Relaxed structures from a DFT study of Cr on Pb's site in PbZrO3 (Pbam)

They can include metastable forms and reference structures, such as a clean host or a free molecule. Learned potentials proposed many of the starting structures, and made any amorphous part.

A periodic cell (CrO48Pb15Zr16, charge +4), relaxed in r2SCAN with forces of up to 0.33 eV/Å left:
80
Lattice="-5.9157 0 8.2202 5.9157 0 8.2202 0 11.8259 0" pbc="T T T"
O 0.619 2.417 1.345
O -0.021 8.907 1.611
Zr -1.357 7.343 2.079
O -0.115 5.712 2.16
Zr 1.446 10.398 2.215
O -0.16 11.733 2.433
O -1.279 1.904 4.103
O 1.573 4.1 4.076
Pb -1.689 4.363 4.079
O -1.665 7.741 4.102
O 1.444 9.945 4.113
Pb 1.785 7.314 4.211
Pb 1.177 1.431 4.282
Pb -1.401 10.352 4.308
O -3.089 6.073 5.836
O -0.068 11.782 5.769
O 2.766 0.106 5.889
O 2.865 6.031 5.899
O -2.948 11.81 5.87
Zr 4.257 1.341 5.995
O -0.07 5.822 6.029
Zr 1.447 4.421 6.137
Zr -1.581 1.463 6.193
Zr -4.327 4.538 6.184
Zr -1.412 7.348 6.184
Zr 1.45 10.302 6.217
O 0.289 2.72 6.317
O -2.626 3.222 6.269
O 3.317 3.151 6.292
O -0.154 8.966 6.368
O 2.936 8.877 6.526
O -3.04 8.97 6.609
O -4.644 0.048 8.213
O 4.69 1.131 8.218
O -1.224 1.249 8.218
Cr -5.468 1.484 8.215
Pb 1.196 1.503 8.214
Pb -1.608 4.388 8.217
Pb 4.197 4.486 8.213
O 1.803 4.65 8.217
O -4.035 4.744 8.218
O -1.694 7.022 8.218
O 4.184 7.028 8.218
Pb 1.812 7.311 8.22
Pb -4.205 7.549 8.217
Pb 4.413 10.009 8.217
Pb -1.464 10.186 8.217
O 1.278 10.741 8.216
O -3.039 8.973 9.824
O 2.936 8.878 9.906
O 0.293 2.718 10.119
O 3.319 3.154 10.143
O -0.153 8.963 10.065
Zr -1.581 1.464 10.242
O -2.622 3.227 10.168
Zr 1.449 10.302 10.216
Zr 1.449 4.422 10.297
Zr -4.326 4.541 10.252
Zr -1.412 7.347 10.251
Zr 4.256 1.34 10.44
O -0.071 5.821 10.404
O 2.767 0.104 10.543
O 2.862 6.035 10.537
O -3.091 6.077 10.601
O -2.952 11.816 10.569
O -0.069 11.783 10.666
Pb 1.176 1.435 12.148
Pb -1.398 10.351 12.128
Pb 1.785 7.313 12.231
O -1.277 1.907 12.333
O -1.664 7.74 12.333
O 1.444 9.946 12.319
O 1.573 4.101 12.358
Pb -1.69 4.365 12.356
O -0.165 11.725 14.001
Zr 1.446 10.397 14.219
O -0.113 5.713 14.277
Zr -1.357 7.343 14.357
O -0.019 8.904 14.826
O 0.606 2.417 15.081

A periodic cell (CrO48Pb15Zr16, charge +2, atomic moments summing to 1.8 μB), relaxed in r2SCAN with forces of up to 0.16 eV/Å left:
80
Lattice="-5.9157 0 8.2202 5.9157 0 8.2202 0 11.8259 0" pbc="T T T"
O 0.436 2.466 1.443
O -0.05 8.915 1.618
O -0.132 5.721 2.133
Zr -1.39 7.355 2.061
Zr 1.479 10.443 2.1
O -0.149 11.724 2.5
O -1.257 1.919 4.092
O 1.524 4.094 4.069
Pb -1.744 4.373 4.128
Pb 1.781 7.325 4.13
O -1.674 7.711 4.099
O 1.438 9.994 4.079
Pb 1.194 1.434 4.242
Pb -1.332 10.396 4.243
O -3.106 6.006 5.843
O -0.051 11.784 5.767
O -2.931 0.011 5.86
O 2.828 6.036 5.859
O 2.834 0.101 5.959
O -0.113 5.817 6.039
Zr 4.33 1.415 6.077
Zr 1.428 4.436 6.138
Zr -1.553 1.481 6.18
Zr -4.428 4.428 6.206
Zr -1.451 7.371 6.176
Zr 1.497 10.316 6.17
O 0.277 2.728 6.342
O -2.656 3.197 6.275
O 3.254 3.164 6.27
O -0.142 8.952 6.38
O 2.914 8.858 6.515
O -3.073 8.91 6.569
O 4.681 1.119 8.217
O -1.217 1.209 8.218
Cr -5.345 1.427 8.218
Pb 1.225 1.49 8.214
Pb -1.652 4.438 8.216
Pb 4.187 4.44 8.215
O -4.054 4.737 8.218
O 1.783 4.661 8.217
O -1.723 7.006 8.218
O 4.145 6.979 8.218
Pb 1.794 7.369 8.219
Pb -4.214 7.512 8.218
Pb 4.496 10.124 8.218
Pb -1.315 10.232 8.218
O 1.212 10.72 8.216
O -4.708 11.546 8.218
O -3.07 8.914 9.865
O 2.917 8.861 9.915
O 0.283 2.725 10.095
O -0.137 8.948 10.053
O -2.651 3.203 10.162
O 3.258 3.17 10.166
Zr -4.428 4.429 10.229
Zr -1.554 1.482 10.254
Zr 1.428 4.437 10.295
Zr -1.45 7.371 10.26
Zr 1.497 10.316 10.264
Zr 4.329 1.414 10.358
O -0.116 5.814 10.396
O 2.832 0.104 10.468
O -2.935 0.016 10.58
O -3.109 6.008 10.592
O 2.823 6.044 10.575
O -0.053 11.784 10.667
Pb 1.193 1.438 12.188
Pb -1.332 10.398 12.194
O -1.253 1.922 12.342
Pb -1.744 4.38 12.306
Pb 1.779 7.324 12.313
O -1.674 7.711 12.336
O 1.527 4.096 12.365
O 1.442 9.996 12.353
O -0.152 11.72 13.935
O -0.128 5.723 14.3
Zr 1.479 10.443 14.332
Zr -1.391 7.354 14.375
O -0.05 8.913 14.817
O 0.434 2.467 14.992

A periodic cell (CrO48Pb15Zr16, atomic moments summing to 3.4 μB), relaxed in r2SCAN with forces of up to 0.16 eV/Å left:
80
Lattice="-5.9157 0 8.2202 5.9157 0 8.2202 0 11.8259 0" pbc="T T T"
O -0.197 9.043 1.784
Zr 1.426 4.407 2.045
O 0.102 2.91 2.122
Zr -1.399 7.373 2.055
O 0.108 6.008 2.179
O -0.024 11.823 2.499
Pb 1.799 7.37 4.003
Pb -1.167 10.394 4.011
Pb 1.077 1.587 4.148
O -1.468 1.74 4.148
O 1.688 4.133 4.141
O -1.607 7.757 4.111
O 1.286 10.022 4.107
Pb -1.769 4.343 4.208
O -3.065 6.014 5.816
O 2.869 6.026 5.871
O -0.229 11.695 5.908
O 2.779 0.149 6.073
Zr 4.329 1.45 6.14
O -0.116 5.798 6.056
Zr 1.506 10.352 6.142
Zr -1.618 1.46 6.209
Zr 1.429 4.463 6.177
Zr -1.436 7.372 6.153
O -3.356 0.333 6.322
O 0.24 2.753 6.307
O -2.616 3.272 6.33
O 3.228 3.165 6.407
O -3.005 8.895 6.491
O -0.071 8.882 6.49
O 2.895 8.871 6.474
Cr -4.948 1.006 7.517
O 4.923 1.208 8.187
O -1.187 1.26 8.248
Pb 1.214 1.502 8.225
Pb -1.707 4.416 8.244
Pb 4.179 4.384 8.241
O 1.782 4.739 8.231
O -4.104 4.774 8.238
O -1.762 7.031 8.236
O 4.158 7.033 8.229
Pb -4.166 7.412 8.247
Pb 1.775 7.466 8.163
Pb -1.199 10.269 8.154
Pb 4.643 10.253 8.173
O 1.174 10.713 8.215
O -4.777 10.911 8.227
O 3.124 3.051 10.011
O 2.787 8.751 10.011
O 0.199 2.82 10.128
O -3.172 8.762 10.066
O -0.201 9.038 10.067
Zr 4.458 1.483 10.214
O -2.729 3.162 10.153
Zr -4.4 10.437 10.24
Zr -1.562 1.493 10.272
Zr 1.459 4.431 10.284
Zr -1.4 7.378 10.279
Zr 1.557 10.38 10.255
O 2.995 11.823 10.315
O 0.033 5.926 10.444
O -2.895 11.787 10.528
O -0.011 0.012 10.632
O -2.947 5.95 10.664
O 2.975 5.917 10.655
Pb -1.235 10.406 12.157
Pb 1.169 1.537 12.268
Pb -1.802 4.42 12.283
Pb 1.822 7.284 12.252
O -1.593 7.74 12.347
O 1.412 10.058 12.332
O -1.315 1.846 12.353
O 1.649 4.072 12.353
O -0.189 11.673 14.05
O -0.091 5.77 14.286
Zr 1.472 10.279 14.347
Zr 1.437 4.392 14.434
Zr -1.41 7.344 14.374
O 0.413 2.597 14.597
O -0.029 8.873 14.766

A periodic cell (CrO48Pb15Zr16, charge -2, atomic moments summing to 1.9 μB), relaxed in r2SCAN:
80
Lattice="-5.9157 0 8.2202 5.9157 0 8.2202 0 11.8259 0" pbc="T T T"
O -0.122 8.925 1.914
O 0.307 2.666 2
Zr 1.414 4.431 2.052
Zr -1.419 7.356 2.09
O -0.07 5.836 2.177
O -0.086 11.691 2.413
O -1.371 1.776 4.088
O 1.672 4.06 4.131
Pb 1.801 7.408 4.056
O -1.675 7.716 4.121
O 1.372 9.985 4.117
Pb -1.156 10.377 4.083
Pb 1.19 1.581 4.158
Pb -1.759 4.324 4.27
O -3.023 5.952 5.812
O -0.073 11.725 5.824
O 2.814 6.039 5.909
O -2.951 0.003 6.018
O -0.124 5.765 5.965
O 2.95 0.041 6.051
O 0.277 2.687 6.146
Zr -1.529 1.442 6.16
Zr 4.452 1.458 6.193
O -2.626 3.191 6.223
Zr 1.469 4.454 6.167
Zr -1.418 7.34 6.17
Zr -4.377 10.42 6.158
Zr 1.56 10.401 6.159
O 3.168 3.09 6.447
O -3.104 8.745 6.391
O 2.835 8.819 6.438
O -0.108 8.89 6.469
O 4.896 1.288 8.215
O -1.175 1.394 8.218
Pb 1.28 1.751 8.219
Cr -5.506 2.755 8.218
Pb -1.64 4.345 8.218
O 1.145 4.3 8.216
O -4.196 4.383 8.218
Pb 4.203 4.479 8.218
O -1.755 7.021 8.217
O 4.314 7.37 8.217
Pb 1.83 7.561 8.227
Pb -4.166 7.655 8.225
Pb 4.739 10.086 8.23
Pb -1.12 10.224 8.222
O -4.667 10.376 8.216
O 1.205 10.641 8.216
O 3.17 3.095 9.985
O -3.089 8.76 10.033
O 2.849 8.833 9.987
O -0.095 8.879 9.958
Zr 4.45 1.457 10.239
O -2.621 3.199 10.209
Zr -1.529 1.444 10.277
O 0.282 2.683 10.286
Zr 1.467 4.455 10.266
Zr -1.42 7.341 10.267
Zr -4.374 10.423 10.279
Zr 1.558 10.403 10.279
O -2.96 0.016 10.42
O 2.939 0.05 10.382
O -0.138 5.752 10.465
O 2.803 6.05 10.508
O -3.034 5.963 10.621
O -0.079 11.721 10.61
Pb -1.76 4.332 12.167
Pb 1.192 1.581 12.277
O -1.369 1.782 12.344
O 1.672 4.064 12.302
O -1.675 7.717 12.313
O 1.373 9.979 12.315
Pb 1.799 7.413 12.402
Pb -1.159 10.377 12.365
O -0.075 11.699 14.01
O -0.06 5.846 14.255
Zr -1.419 7.359 14.349
O 0.309 2.667 14.435
Zr 1.414 4.432 14.384
O -0.135 8.937 14.511

A periodic cell (CrO48Pb15Zr16, charge -2, atomic moments summing to 3.3 μB), relaxed in r2SCAN with forces of up to 0.18 eV/Å left:
80
Lattice="-5.9157 0 8.2202 5.9157 0 8.2202 0 11.8259 0" pbc="T T T"
O -0.111 8.932 1.808
O 0.252 2.764 1.985
Zr 1.463 4.467 2.118
Zr -1.38 7.365 2.1
O 0.057 5.922 2.28
O -0.096 11.694 2.372
O -1.427 1.755 4.065
Pb 1.841 7.428 4.084
O -1.592 7.737 4.13
O 1.325 9.987 4.116
Pb -1.156 10.393 4.142
Pb 1.208 1.6 4.206
O 1.695 4.083 4.154
Pb -1.762 4.359 4.175
O -2.953 5.922 5.822
O 2.966 5.93 5.815
O -0.051 11.751 5.824
O 0.261 2.676 6.046
O -2.914 11.805 5.998
O 2.925 0.032 6.061
Zr -1.532 1.465 6.149
O -0.015 5.862 6.054
Zr -4.368 10.437 6.141
Zr 4.411 1.432 6.173
O -2.646 3.19 6.226
Zr -1.396 7.369 6.177
Zr 1.56 10.358 6.171
Zr 1.468 4.449 6.268
O -3.133 8.738 6.329
O 2.825 8.75 6.354
O -0.146 8.968 6.425
O 3.1 3.037 6.471
O 4.87 1.262 8.216
O -1.203 1.415 8.218
Pb 1.236 1.677 8.223
Cr -5.544 2.672 8.217
O 0.756 4.024 8.216
O -4.358 4.335 8.217
Pb -1.652 4.348 8.219
Pb 4.013 4.554 8.219
O -1.738 7.158 8.217
O 4.261 7.199 8.217
Pb 1.874 7.398 8.211
Pb -4.196 7.715 8.222
Pb -1.137 10.236 8.22
Pb 4.817 10.21 8.221
O -4.616 10.419 8.217
O 1.198 10.628 8.216
O 3.101 3.037 9.965
O -0.142 8.962 10.007
O -3.123 8.747 10.099
O 2.831 8.752 10.075
O -2.638 3.197 10.208
Zr 1.469 4.454 10.164
Zr 4.41 1.43 10.261
Zr -1.531 1.463 10.286
Zr -1.398 7.368 10.26
Zr -4.368 10.436 10.295
Zr 1.56 10.354 10.262
O 2.92 0.032 10.364
O 0.27 2.669 10.381
O -0.026 5.85 10.379
O -2.922 11.814 10.444
O -2.961 5.929 10.606
O 2.968 5.926 10.632
O -0.057 11.747 10.605
Pb 1.214 1.604 12.225
O 1.69 4.08 12.278
Pb -1.761 4.355 12.252
O -1.593 7.733 12.306
O 1.325 9.989 12.317
Pb -1.151 10.389 12.299
O -1.421 1.768 12.369
Pb 1.841 7.433 12.371
O -0.094 11.697 14.06
O 0.068 5.93 14.157
Zr 1.465 4.463 14.317
Zr -1.376 7.363 14.337
O 0.251 2.766 14.451
O -0.117 8.938 14.622

A periodic cell (CrO48Pb15Zr16, charge -4, atomic moments summing to 1.8 μB), relaxed in r2SCAN with forces of up to 0.13 eV/Å left:
80
Lattice="-5.9157 0 8.2202 5.9157 0 8.2202 0 11.8259 0" pbc="T T T"
O -0.176 8.97 1.939
O 0.34 2.637 1.973
O -0.006 5.861 2.089
Zr -1.41 7.34 2.064
O -0.052 11.735 2.48
O 1.602 4.113 4.04
Pb 1.799 7.355 4.024
Pb -1.171 10.393 4.043
Pb 1.16 1.589 4.135
O -1.355 1.784 4.141
O -1.642 7.712 4.101
O 1.353 9.975 4.107
Pb -1.857 4.308 4.26
O -2.998 5.963 5.772
O -0.075 11.739 5.83
O 2.848 6.006 5.869
O -2.976 0.012 6.045
O -0.102 5.803 6.022
O 2.943 11.818 5.985
Zr 1.468 4.443 6.124
Zr -1.417 7.366 6.145
Zr 1.555 10.393 6.131
Zr -1.542 1.438 6.168
Zr 4.448 1.483 6.23
O 0.253 2.72 6.22
O 3.121 3.084 6.227
Zr -4.394 10.403 6.17
O -2.643 3.198 6.33
O -3.127 8.739 6.347
Zr -4.474 4.393 6.376
O 2.795 8.778 6.422
O -0.127 8.923 6.457
O 4.724 0.851 8.216
O -1.117 1.27 8.217
Pb 1.253 1.725 8.215
Cr -5.732 2.39 8.216
Pb 4.32 4.315 8.215
O 1.364 4.369 8.217
Pb -1.501 4.472 8.218
O -3.745 5.096 8.218
O -1.718 7.109 8.218
O 4.255 7.371 8.219
Pb -4.143 7.523 8.221
Pb 1.827 7.545 8.221
Pb -1.105 10.248 8.219
Pb 4.687 10.177 8.222
O -4.725 10.469 8.217
O 1.208 10.664 8.216
O 2.799 8.781 10.014
O -0.121 8.917 9.975
O -2.638 3.205 10.103
Zr -4.475 4.394 10.061
O -3.118 8.748 10.084
Zr 4.447 1.483 10.203
O 0.255 2.717 10.211
O 3.12 3.084 10.21
Zr -1.541 1.44 10.267
Zr 1.466 4.443 10.309
Zr -1.419 7.368 10.291
Zr -4.392 10.405 10.265
Zr 1.554 10.393 10.304
O -2.979 0.018 10.393
O -0.114 5.793 10.408
O 2.945 11.816 10.447
O 2.844 6.008 10.561
O -0.077 11.738 10.603
O -3.006 5.971 10.662
Pb -1.853 4.313 12.174
Pb 1.159 1.592 12.3
O -1.354 1.79 12.291
O -1.64 7.711 12.335
O 1.35 9.973 12.326
O 1.598 4.114 12.393
Pb 1.799 7.354 12.421
Pb -1.171 10.391 12.392
O -0.05 11.737 13.95
O 0.003 5.869 14.343
Zr -1.408 7.341 14.374
O 0.34 2.637 14.46
O -0.181 8.975 14.497

A periodic cell (CrO48Pb15Zr16, charge -4, atomic moments summing to 3.1 μB), relaxed in r2SCAN with forces of up to 0.14 eV/Å left:
80
Lattice="-5.9157 0 8.2202 5.9157 0 8.2202 0 11.8259 0" pbc="T T T"
O -0.063 5.789 1.919
O -0.147 8.941 1.87
O 0.288 2.622 1.958
Zr -1.426 7.317 2.048
O -0.119 11.691 2.41
O 1.574 4.086 4.042
Pb -1.166 10.31 4.034
Pb 1.162 1.656 4.093
O -1.341 1.758 4.127
Pb 1.716 7.426 4.064
O -1.365 7.621 4.088
O 1.244 9.989 4.096
Pb -1.845 4.377 4.285
O -3.001 5.973 5.751
O 2.854 5.986 5.836
O 2.896 0.036 5.944
O -0.127 11.678 5.924
O -3.022 0.063 6.017
Zr 1.479 4.443 6.113
O -0.141 5.726 6.138
Zr -1.431 7.358 6.128
Zr 1.531 10.39 6.111
Zr -1.54 1.44 6.185
Zr 4.378 1.435 6.153
O 0.272 2.693 6.192
O 2.811 8.775 6.209
Zr -4.397 10.425 6.175
O 3.148 3.076 6.27
O -2.642 3.199 6.288
O -3.069 8.788 6.273
Zr -4.444 4.39 6.418
O -0.082 8.874 6.473
O 4.665 1.102 8.218
O -1.163 1.331 8.219
Pb 1.279 1.804 8.219
Cr -5.632 2.43 8.217
O 1.398 4.281 8.217
Pb -1.444 4.544 8.218
Pb 4.384 4.462 8.21
O -3.722 5.197 8.22
O -1.711 7.141 8.217
Pb -4.135 7.559 8.212
O 4.176 7.567 8.218
Pb 1.712 7.732 8.219
Pb 4.725 10.085 8.209
Pb -1.102 10.228 8.214
O 1.344 10.45 8.216
O -4.657 10.486 8.218
Zr -4.447 4.391 10.025
O -0.088 8.874 9.955
O -2.646 3.198 10.15
O 0.27 2.689 10.241
O 3.138 3.063 10.155
O -3.069 8.788 10.156
O 2.792 8.759 10.229
Zr -1.541 1.442 10.254
Zr 4.376 1.434 10.285
Zr 1.474 4.442 10.321
O -0.145 5.724 10.303
Zr -1.438 7.36 10.309
Zr -4.394 10.425 10.257
Zr 1.528 10.389 10.318
O -3.019 0.059 10.428
O 2.908 0.019 10.492
O -0.132 11.67 10.504
O 2.855 5.974 10.59
O -3 5.97 10.69
Pb -1.841 4.378 12.155
O -1.329 1.749 12.31
Pb 1.164 1.661 12.348
O -1.315 7.613 12.347
O 1.239 9.988 12.336
O 1.579 4.078 12.392
Pb 1.725 7.437 12.366
Pb -1.173 10.316 12.383
O -0.129 11.678 14.03
Zr -1.417 7.319 14.381
O 0.3 2.612 14.476
O -0.066 5.777 14.521
O -0.128 8.926 14.578

A periodic cell (CrO48Pb15Zr16, charge -3, atomic moments summing to 2.6 μB), relaxed in r2SCAN with forces of up to 0.13 eV/Å left:
80
Lattice="-5.9157 0 8.2202 5.9157 0 8.2202 0 11.8259 0" pbc="T T T"
O -0.113 8.939 1.809
O 0.225 2.749 2.023
Zr 1.429 4.442 2.077
Zr -1.384 7.376 2.104
O 0.075 5.955 2.298
O -0.088 11.687 2.368
O -1.473 1.706 4.077
Pb 1.825 7.377 4.053
O -1.58 7.755 4.13
O 1.33 9.989 4.117
Pb -1.157 10.423 4.128
Pb 1.235 1.619 4.205
O 1.723 4.067 4.172
Pb -1.794 4.364 4.193
O -2.929 5.916 5.776
O 2.973 5.934 5.812
O -0.049 11.745 5.837
O 0.253 2.678 6.041
O -2.907 11.782 6.024
O 2.945 0.012 6.061
Zr -1.535 1.458 6.144
O 0.002 5.872 6.053
Zr -4.369 10.422 6.144
Zr 4.443 1.453 6.19
O -2.668 3.173 6.242
Zr -1.394 7.367 6.174
Zr 1.569 10.367 6.167
Zr 1.475 4.447 6.263
O -3.146 8.711 6.332
O 2.828 8.755 6.386
O -0.143 8.959 6.449
O 3.092 3.024 6.486
O 4.876 1.244 8.213
O -1.192 1.404 8.217
Pb 1.243 1.679 8.223
Cr -5.578 2.783 8.218
O 0.764 4.022 8.215
O -4.311 4.434 8.218
Pb -1.679 4.351 8.218
Pb 3.992 4.582 8.219
O -1.757 7.119 8.217
O 4.274 7.192 8.218
Pb 1.867 7.436 8.215
Pb -4.197 7.671 8.225
Pb 4.81 10.245 8.229
Pb -1.12 10.257 8.223
O -4.621 10.409 8.216
O 1.205 10.633 8.216
O 3.093 3.025 9.95
O 2.841 8.763 10.045
O -0.134 8.948 9.981
O -3.131 8.725 10.093
Zr 4.441 1.45 10.24
O -2.659 3.183 10.189
Zr 1.474 4.452 10.167
Zr -1.535 1.456 10.291
Zr -1.396 7.366 10.264
Zr -4.367 10.421 10.295
Zr 1.568 10.363 10.269
O 2.933 0.019 10.368
O 0.263 2.669 10.385
O -0.015 5.855 10.38
O -2.921 11.797 10.416
O 2.971 5.933 10.627
O -0.059 11.739 10.593
O -2.94 5.926 10.654
Pb 1.242 1.621 12.225
Pb -1.791 4.363 12.231
O 1.718 4.067 12.261
O -1.583 7.751 12.307
O 1.33 9.987 12.316
Pb -1.152 10.418 12.32
O -1.472 1.725 12.353
Pb 1.824 7.385 12.405
O 0.088 5.968 14.14
O -0.077 11.699 14.053
Zr -1.381 7.375 14.335
O 0.224 2.754 14.412
Zr 1.431 4.441 14.359
O -0.128 8.953 14.616

A periodic cell (CrO48Pb15Zr16, charge -1, atomic moments summing to 3.9 μB), relaxed in r2SCAN:
80
Lattice="-5.9157 0 8.2202 5.9157 0 8.2202 0 11.8259 0" pbc="T T T"
O -0.075 8.927 1.66
Zr 1.412 4.404 2.044
O 0.132 2.869 2.093
Zr -1.389 7.39 2.07
O 0.029 5.932 2.204
O -0.04 11.803 2.532
O -1.454 1.791 4.146
O 1.694 4.132 4.135
Pb 1.814 7.38 4.054
O -1.692 7.724 4.119
O 1.622 10.031 4.109
Pb 1.089 1.536 4.152
Pb -1.773 4.307 4.171
Pb -1.394 10.428 4.206
O -3.071 6.004 5.828
O -0.111 11.768 5.838
O 2.858 6.046 5.866
O -0.1 5.818 6.035
O 2.812 0.148 6.12
Zr 4.343 1.463 6.139
Zr 1.52 10.349 6.121
Zr -4.368 10.364 6.109
Zr -1.626 1.441 6.19
Zr 1.431 4.458 6.166
Zr -1.446 7.358 6.165
O 0.235 2.766 6.31
O -2.611 3.269 6.313
O -3.42 0.453 6.435
O 3.225 3.169 6.398
O -0.114 8.934 6.406
O -3.045 8.858 6.549
O 2.906 8.86 6.516
Cr -4.982 1.042 7.58
O -1.16 1.238 8.226
O 4.866 1.217 8.203
Pb 1.222 1.482 8.182
Pb -1.701 4.417 8.223
O -4.103 4.734 8.241
O 1.781 4.727 8.227
O -1.727 7.003 8.23
O 4.166 7.012 8.232
Pb -4.201 7.479 8.242
Pb 1.811 7.463 8.189
Pb 4.695 10.234 8.152
Pb -1.211 10.251 8.211
O 1.169 10.712 8.218
O -4.783 10.927 8.232
Pb 4.184 4.385 8.253
O 3.152 3.079 10.05
O -3.113 8.79 9.968
O 2.826 8.78 9.992
O -0.17 8.993 10.03
O 0.216 2.793 10.124
Zr 4.457 1.461 10.229
O -2.702 3.179 10.157
Zr -1.561 1.477 10.25
Zr 1.443 4.43 10.278
Zr -1.42 7.38 10.267
Zr -4.423 10.422 10.28
Zr 1.544 10.374 10.256
O 2.958 0.017 10.366
O -0.024 5.878 10.447
O -2.914 11.81 10.44
O 2.924 5.949 10.616
O -0.026 11.82 10.625
O -2.985 5.972 10.666
Pb -1.795 4.41 12.247
Pb -1.262 10.391 12.204
Pb 1.154 1.531 12.254
O -1.333 1.838 12.338
O 1.644 4.074 12.349
Pb 1.795 7.273 12.28
O -1.623 7.756 12.347
O 1.354 10.021 12.321
O -0.174 11.69 14.028
O -0.084 5.78 14.28
Zr 1.434 4.39 14.437
Zr -1.395 7.352 14.38
O 0.374 2.624 14.62
O -0.014 8.891 14.728

A periodic cell (CrO48Pb15Zr16, charge +1, atomic moments summing to 2.7 μB), relaxed in r2SCAN with forces of up to 0.25 eV/Å left:
80
Lattice="-5.9157 0 8.2202 5.9157 0 8.2202 0 11.8259 0" pbc="T T T"
O -0.195 9.044 1.774
Zr 1.429 4.404 2.046
O 0.127 2.885 2.097
Zr -1.397 7.376 2.06
O 0.113 6.009 2.154
O -0.014 -0.001 2.491
Pb 1.791 7.377 4.006
Pb -1.163 10.401 4.008
Pb 1.065 1.588 4.126
O -1.466 1.73 4.138
O 1.684 4.127 4.14
O -1.597 7.749 4.112
O 1.294 10.027 4.104
Pb -1.767 4.353 4.213
O -3.07 6.006 5.81
O 2.867 6.031 5.866
O -0.245 11.676 5.928
O 2.784 0.143 6.085
Zr 4.258 1.488 6.13
O -0.128 5.788 6.056
Zr -4.412 10.224 6.13
Zr 1.503 10.343 6.142
Zr -1.612 1.463 6.2
Zr 1.42 4.469 6.174
Zr -1.431 7.367 6.154
O 0.233 2.751 6.308
O -2.619 3.265 6.335
O -3.386 0.358 6.359
O 3.217 3.186 6.417
O -2.975 8.897 6.499
O -0.059 8.867 6.485
O 2.896 8.87 6.478
Cr -5.06 0.904 7.375
Pb -1.192 10.297 8.138
O 4.95 1.204 8.166
O -1.204 1.273 8.248
Pb 1.192 1.494 8.243
Pb -1.701 4.402 8.238
O 1.778 4.75 8.233
O -4.096 4.776 8.24
O -1.76 7.03 8.242
O 4.156 7.047 8.227
Pb 1.773 7.469 8.154
Pb 4.62 10.241 8.183
O 1.181 10.687 8.221
O -4.779 10.935 8.22
Pb 4.183 4.429 8.265
Pb -4.169 7.365 8.27
O 3.122 3.044 10.008
O 2.776 8.745 10.034
O 0.195 2.824 10.14
O -3.182 8.751 10.077
O -0.247 9.084 10.145
Zr 4.465 1.486 10.211
O -2.739 3.139 10.151
Zr -4.407 10.429 10.24
Zr -1.556 1.482 10.278
Zr 1.46 4.433 10.282
Zr -1.406 7.367 10.273
Zr 1.57 10.396 10.255
O 3.014 11.819 10.297
O 0.048 5.942 10.47
O -2.864 11.745 10.51
O 0.014 0.036 10.598
O -2.939 5.945 10.668
O 2.982 5.909 10.655
Pb -1.224 10.331 12.051
Pb 1.188 1.547 12.235
Pb 1.817 7.277 12.234
Pb -1.802 4.449 12.274
O -1.611 7.769 12.344
O 1.397 10.117 12.35
O -1.309 1.815 12.37
O 1.645 4.064 12.356
O -0.069 11.805 14.238
O -0.098 5.768 14.284
Zr 1.439 4.403 14.433
Zr -1.416 7.347 14.368
O 0.439 2.568 14.636
O -0.036 8.901 14.745

A periodic cell (CrO48Pb15Zr16, charge +3, atomic moments summing to 0.9 μB), relaxed in r2SCAN with forces of up to 0.32 eV/Å left:
80
Lattice="-5.9157 0 8.2202 5.9157 0 8.2202 0 11.8259 0" pbc="T T T"
O 0.452 2.491 1.397
O -0.021 8.911 1.624
O -0.115 5.724 2.148
Zr -1.367 7.349 2.072
Zr 1.458 10.408 2.193
O -0.141 11.727 2.5
O -1.263 1.92 4.099
O 1.571 4.107 4.072
Pb -1.721 4.362 4.118
O -1.676 7.733 4.101
O 1.484 9.952 4.107
Pb 1.78 7.295 4.17
Pb 1.198 1.425 4.264
Pb -1.394 10.384 4.27
O -0.049 11.783 5.759
O 2.819 0.105 5.924
O -3.095 6.037 5.851
O 2.844 6.047 5.896
O -2.929 11.813 5.865
Zr 4.31 1.386 6.039
O -0.087 5.816 6.028
Zr 1.444 4.423 6.141
Zr -1.559 1.466 6.187
Zr -4.382 4.477 6.201
Zr -1.424 7.351 6.176
Zr 1.472 10.311 6.204
O 0.286 2.724 6.327
O -2.637 3.205 6.273
O 3.282 3.156 6.289
O -0.133 8.952 6.375
O 2.951 8.89 6.541
O -3.037 8.955 6.609
O 4.699 1.082 8.217
O -1.215 1.23 8.218
Cr -5.41 1.475 8.216
Pb 1.219 1.496 8.215
Pb -1.629 4.406 8.217
Pb 4.205 4.465 8.214
O -4.034 4.745 8.218
O 1.792 4.661 8.218
O -1.694 7.023 8.218
O 4.182 7.013 8.218
Pb 1.811 7.326 8.22
Pb -4.2 7.526 8.218
Pb 4.425 10.053 8.217
Pb -1.426 10.173 8.217
O 1.273 10.742 8.216
O -4.68 11.775 8.217
O -3.036 8.959 9.825
O 2.952 8.891 9.889
O 0.29 2.721 10.109
O 3.284 3.16 10.147
O -0.131 8.949 10.058
Zr -1.559 1.468 10.248
O -2.634 3.208 10.163
Zr -4.381 4.479 10.234
Zr 1.472 10.311 10.229
Zr 1.445 4.424 10.294
Zr -1.423 7.35 10.258
Zr 4.31 1.387 10.395
O -0.089 5.813 10.407
O 2.819 0.106 10.504
O 2.84 6.053 10.539
O -3.098 6.041 10.585
O -2.933 11.819 10.576
O -0.05 11.783 10.676
Pb 1.198 1.428 12.167
Pb -1.394 10.384 12.164
O -1.258 1.923 12.336
Pb -1.721 4.365 12.318
Pb 1.78 7.293 12.273
O -1.676 7.731 12.333
O 1.487 9.953 12.325
O 1.57 4.107 12.362
O -0.144 11.721 13.935
Zr 1.458 10.407 14.24
O -0.113 5.725 14.286
Zr -1.366 7.348 14.363
O -0.02 8.908 14.812
O 0.448 2.492 15.034
